First-principles data

| crystal | symmetry | system | functional | remark | result | experiment |
|---|---|---|---|---|---|---|
| ordered TiSSe0.5Te0.5 | P3m1 | - | r²SCAN+rVV10 | - | mean atomic volume 21.8 Å³ per atom | - |
| Al2H5F | C2 | - | r²SCAN | - | average nearest-neighbor distance around H (CN = 2) 1.706 angstrom; average nearest-neighbor distance around F (CN = 2) 1.806 angstrom | - |
| ordered HfTe0.75Se0.25 | C2 | - | HSE06 | - | mean atomic volume 22.3 Å³ per atom | - |
| ZrTa2W3 | P4/mmm | - | SevenNet-0 (machine-learned potential) | - | single-crystal elastic constant C44 32.95 GPa; Poisson's ratio (Voigt–Reuss–Hill average) 0.427; polycrystalline P-wave velocity 4.123 km/s; polycrystalline shear wave velocity 1.472 km/s; Debye characteristic temperature from elastic data 191.1 K | - |
| NbSiAs | P4/nmm | (110) biaxial strain, ε = -3% | HSE03 | - | mean atomic volume 15.2 Å³ per atom | unstrained NbSiAs (P4/nmm): volume = 16.04 Å³/atom (diffraction) |
| Sc4P3Se | Pm-3m | - | PBEsol | - | density of states within about 0.2 eV of the Fermi energy 0.206 states/eV per atom; Hill-averaged shear modulus GH 67.76 GPa; aggregate Young's modulus Y (VRH) 166.8 GPa; single-crystal elastic constant C11 238.4 GPa; single-crystal elastic constant C12 35.89 GPa; single-crystal elastic constant C44 51.52 GPa | - |
| TaZn5 | P-62m | cell parameters taken from TaAu5 | HSE06 | - | calculated band gap 0.00 eV | - |
| TiNbCN | P-3m1 | on the lattice of TiMoCN | HSE06 | - | density of states within about 0.2 eV of the Fermi energy 0.268 states/eV per atom | - |
| ordered Sc0.875Ga0.125N | I4/mmm | cell parameters taken from Sc7InN8 | HSE06 | - | calculated band gap 1.22 eV | - |
| Ir2AgZn3 | Cmmm | - | PBEsol | - | mean atomic volume 13.8 Å³ per atom | - |
| Hg2Zn4Se3Te3 | P3m1 | - | HSE06 | - | calculated band gap 0.26 eV | - |
| TlPS2TeSe | P1 | - | PBEsol | without LO-TO splitting | top zone-centre optical mode 505 cm-1 | - |